Formula; Symmetry; Case; Theory; Remark; Result; measured
orthorhombic YRh4Ge2; No. 62; (011) surface; r²SCAN; -; E_vac − EF 4.18 eV; -
triclinic Y4In4O11; No. 1; -; phonons at Γ and the response to a field (r2SCAN); -; "static dielectric constant used in AMSET 26.8; polar phonon effective energy ħω_eff 52 meV"; -
tetragonal NaInSnSe4; No. 82; -; HSE; -; "highest Γ-point phonon frequency without LO–TO splitting (HSE06) 245 cm-1; Raman scattering efficiency of the strongest peak above 50 cm⁻¹ (HSE06) 1156.9 10⁻⁹ per cm and steradian; HSE06-calculated total Raman efficiency S_tot for shifts above 50 cm⁻¹ without LO lines 2291.4 10⁻⁹ per cm and steradian; HSE06 area fraction of the strongest peak in the Raman spectrum 50 %; ω of the strongest Raman mode in HSE06 155 cm-1"; -
B1 barium sulphide; -; -; r2SCAN+rVV10; -; "shear modulus μ 27 GPa; elastic modulus (E) 67 GPa"; -
cubic ordered InSb0.25As0.75; No. 215; -; r2SCAN+rVV10; -; E_form -0.30 eV atom⁻¹; -
rhombohedral (CS2)(S12); No. 166; -; HSE06+D3; -; magnetic moment per atom 0.00 Bohr magnetons per atom; -
trigonal SrZn2Sb2; No. 164; -; r²SCAN; -; volume 27.2 Å³ per atom; volume 27.06 Å³/atom (diffraction)
orthorhombic NaAg2In5; No. 71; (103) surface; r²SCAN; -; surface energy γ 0.43 J/m^2; -
orthorhombic Pd3B; No. 62; -; linear response in r2SCAN; -; λe-ph 0.28; -
monoclinic ordered Hf0.5Zr2.5N2; No. 12; -; r²SCAN; -; bulk modulus K 192 GPa; -
trigonal NbVGeC; No. 164; (10-10) surface; r²SCAN; -; surface energy γ 1.80 J/m^2; -
NiMnP2O7; C2; -; Boltzmann equation in r2SCAN+U; without scattering by spins; "lattice thermal conductivity anisotropy κ_max/κ_min at 300 K (r2SCAN+U, BTE) 1.29; minimum over directions of the lattice thermal conductivity κl at 300 K from Boltzmann transport using r2SCAN with a Hubbard U correction 1.96 W/m·K; isotropically averaged lattice contribution to the thermal conductivity at 300 K (DFT+U, r2SCAN functional) 2.15 W/m·K"; -
orthorhombic Cr3SiB4; No. 47; -; r²SCAN; -; computed energy gap 0.00 eV; -
monoclinic C2F6 (R-116); No. 12; (13-1) surface; r2SCAN+rVV10; -; surface energy γ 0.11 J/m^2; -
cubic Ti3MoN4; No. 221; -; r²SCAN; -; magnetic moment per atom 0.00 Bohr magnetons per atom; -
monoclinic Ca2Ge3O8; No. 12; temperature: 300; r²SCAN; -; "largest eigenvalue of κ_lat (r2SCAN, phonon BTE, T = 300 K) 10.16 W/m·K; isotopically pure average lattice thermal conductivity at 300 K (r2SCAN, BTE) 7.65 W/m·K; 4-phonon to total scattering rate ratio for heat-carrying modes (phonon BTE, r2SCAN, 300 K) 6.0 %; Λ50 at 300 K (phonon BTE, r2SCAN) 41.9 nm; phononic thermal conductivity κph parallel to the crystallographic a axis at 300 K from the BTE at the r2SCAN level 7.32 W/m·K; κL along b at 300 K (r2SCAN, phonon BTE) 5.99 W/m·K"; -